Simulation summary

formula; space group; case; method; result; measured
InGaTe2; R-3m; -; RPBE; "electronic DOS in a window of about ±0.2 eV centered on the Fermi energy 0.422 states/eV per atom; mean Fermi speed 9.160 10⁵ m/s"; -
monoclinic ordered Hf₀.₄Zr₀.₆N; C2/m, monoclinic; neutral vacant zirconium site (Va_Zr) (site 1 of 2), 30-atom cell; DFT (PBE); electronic DOS in a window of about ±0.4 eV centered on the Fermi energy 0.249 states/eV per atom; -
rhombohedral ordered In₀.₄Ga₀.₂Al₀.₄Sb(112̄0) surface; R3m, rhombohedral; 4.5 Å film; PET-OMat-S (machine-learned potential); surface energy 0.36 J/m²; -
wurtzite ZnTe(112̄0) surface; -; 8.6 Å film; HSE06@PBE; computed minimum vertical band gap 2.976 eV; ZnTe (P63mc): optical gap 3.13 eV (nanostructure, 1.5 nm, (11-20) face, UV-Vis absorption)
tetragonal ordered Hf₀.₅Zr₀.₅GeO₄; I4̄m2, tetragonal; -; DFT (PBE); "theoretical density 6.279 g/cm3; mean distance to the closest neighbouring atom 1.826 Å; lattice constant a 6.744 Å; lattice parameter c 6.314 Å; avg. distance from Ge to its 4 NNs 1.764 Å"; -
CsRbSnI6; F-43m; -; DFT (PBEsol); formation energy from the elements -1.12 eV atom⁻¹; -
tetragonal SnS₂(110) surface; I4̄2d, tetragonal; 13.0 Å film; HSE06@PBE; computed minimum vertical band gap 2.514 eV; bulk SnS2 (CdI2 type, P-3m1): smallest direct gap 2.88 eV (single crystal, forbidden direct transitions, optical absorption)
WMoB4; R3m; neutral Mo vacancy, 24-atom cell, from the pure elements; SevenNet-0 (machine-learned potential); formation energy 3.24 eV; -
trigonal Ge₂SbGaTe₅; P3m1, trigonal; -; rev-vdW-DF2; "lattice constant a 4.200 Å; lattice parameter c 16.73 Å"; -
CsKO; F-43m; (110) surface, 4.7 Å film; DFT-LDA; electron affinity (EA) 1.44 eV; -
rhombohedral BiSbSe₂Te; R3m, rhombohedral; -; PET-OMAD-S+D3(BJ) (machine-learned potential); C44 40.83 GPa; -
β-Ge₃N₄; -; -; DFT (PBEsol); V/N 12.4 Å³/atom; -